{"compound": "cubic Cu₂MnIn", "space_group": "Fm3̄m", "method": "DFT-r2SCAN", "spin moment of Mn [μB]": 3.99}
{"compound": "orthorhombic TbMnO₃", "method": "B3LYP", "remark": "of the electrons alone, at long wavelengths", "refractive index": 2.21, "birefringence": 0.0943}
{"compound": "XA-type Fe₂CoSi", "experiment": "saturation moment per atom 1.3 μB (polycrystal, 1.8 K, SQUID magnetometry)", "method": "optB88-vdW", "net magnetic moment [μB/atom]": 1.2}
{"compound": "B2 LuIr", "space_group": "Pm3̄m", "experiment": "formation enthalpy -171 kJ/mol (298 K, high temperature calorimetry)", "method": "r²SCAN+D4", "formation energy [eV/atom]": -1.0}
{"compound": "hexagonal PtPb", "method": "r²SCAN+rVV10", "cohesive energy [eV per atom]": 4.90}
{"compound": "cryolite-type K₃YF₆", "space_group": "P2₁/c", "method": "revPBE+D3", "remark": "the highest polar mode's", "TO phonon at Γ [cm⁻¹]": 390}
{"compound": "PbCl2-type ThS2", "space_group": "Pnma", "experiment": "a = 7.267, b = 4.273, c = 8.615 Å (diffraction, on the paper's own axes)", "method": "vdW-DF2", "lattice constant a [Å]": 7.475, "lattice constant b [Å]": 4.436, "lattice constant c [Å]": 8.876}
{"compound": "orthorhombic LaAl", "space_group": "Cmcm", "method": "r²SCAN+D3", "lattice constant a [Å]": 9.422, "lattice constant b [Å]": 7.747, "lattice constant c [Å]": 5.708}
{"compound": "CsCl-type NH₄Cl", "space_group": "P4̄3m", "method": "PBE0", "isotropic shear modulus [GPa]": 12.1, "isotropic Young's modulus [GPa]": 30.9, "isotropic Poisson's ratio": 0.276, "elastic constant C11 [GPa]": 44.4, "elastic constant C12 [GPa]": 12.3, "elastic constant C13 [GPa]": 12.3}
{"compound": "cubic CeRh₃", "space_group": "Pm3̄m", "experiment": "volume 16.28 Å³/atom (diffraction)", "method": "vdW-DF-cx", "volume [Å³/atom]": 16}
{"compound": "xenotime ErPO₄", "experiment": "a = 6.863, c = 6.007 Å (zircon)", "method": "DFT-HSE06", "lattice constant a [Å]": 6.855, "lattice constant c [Å]": 5.962}
{"compound": "monoclinic CsLaP₄O₁₂", "space_group": "P2₁", "method": "revPBE+D3", "lattice constant a [Å]": 7.286, "lattice constant b [Å]": 9.351, "lattice constant c [Å]": 8.903, "cell angle β [degrees]": 99.51}
{"compound": "Ca4PrO(BO3)3", "space_group": "Cm", "method": "DFT-PBE", "formation energy [eV/atom]": -3.0}
{"compound": "hexagonal BaMnO₃", "space_group": "P6₃mc", "experiment": "BaMnO3 (hexagonal, P63/mmc): ordered moment 3 μB (for Mn, 1.8 K)", "method": "BEEF-vdW", "spin moment of Mn [μB]": 2.32}
{"compound": "rhombohedral Sb2Te3", "space_group": "R-3m", "method": "r²SCAN+D4", "highest phonon at Γ with LO-TO splitting [cm⁻¹]": 173}
{"compound": "RbSc(SeO3)2", "space_group": "P63mc", "experiment": "volume 16.57 Å³/atom (298 K, diffraction)", "method": "rVV10", "volume [Å³/atom]": 17}